Calculated properties

We ran DFT (r2SCAN) on K2BaTa2O7 in I4/mmm and found that its volume is 15 Å³/atom. When Sc5IrIn4 in P4/mmm is calculated with DFT (r2SCAN), the volume is 21 Å³/atom. We ran MACE-MPA-0 (machine-learned potential) on Ga3Al2As2Sb3 in I-4m2 and found that its volume is 27 Å³/atom. We ran DFT (r2SCAN) on LaSc3O6 in R-3 and found that its volume is 14 Å³/atom. We ran CHGNet 0.3.0 (machine-learned potential) on Ca6Mg2CN in P4/mmm and found that its volume is 26 Å³/atom. We ran rVV10 on SiCl4 in I-43m and found that its volume is 31 Å³/atom. When HfZr2TiN2 in Amm2 is calculated with mBEEF, the volume is 15 Å³/atom. We ran PET-MAD-S 1.6+D3(BJ) (machine-learned potential) on AgAlTe2 in I-42d (+3% biaxial strain parallel to (100)) and found that its volume is 31 Å³/atom. When unstrained AgAlTe2 (I-42d) is measured, the volume is 29.31 Å³/atom (diffraction). We ran DFT (PBEsol) on Ru2CoAgAl6 in Amm2 (at 5 GPa) and found that its volume is 13 Å³/atom. When Mg3Hg3Se4Te2 in P3m1 (pressure: 2 GPa) is calculated with DFT (PBEsol), the volume is 28 Å³/atom. When TaMnAu6 in C2/m is calculated with hybrid DFT (HSE06), the volume is 17 Å³/atom. We ran DFT (r2SCAN) on CuCr2IO6 in R3 and found that its volume is 11 Å³/atom. When CaYPTe in R3m is calculated with SevenNet-0 (machine-learned potential), the volume is 28 Å³/atom. We ran DFT (PBEsol) on FeAsO4 in I41/a (at 6 GPa) and found that its volume is 9 Å³/atom. Measurements on FeAsO4 (P21/c) at ambient pressure find a volume of 12.36 Å³/atom (diffraction). We ran rev-vdW-DF2 on VOF2 in Imm2 (↑↑ spin arrangement) and found that its volume is 12 Å³/atom. When InGa4AlN6 in P3 (-1% strain applied along the [0001] axis) is calculated with DFT (PBEsol), the volume is 12 Å³/atom.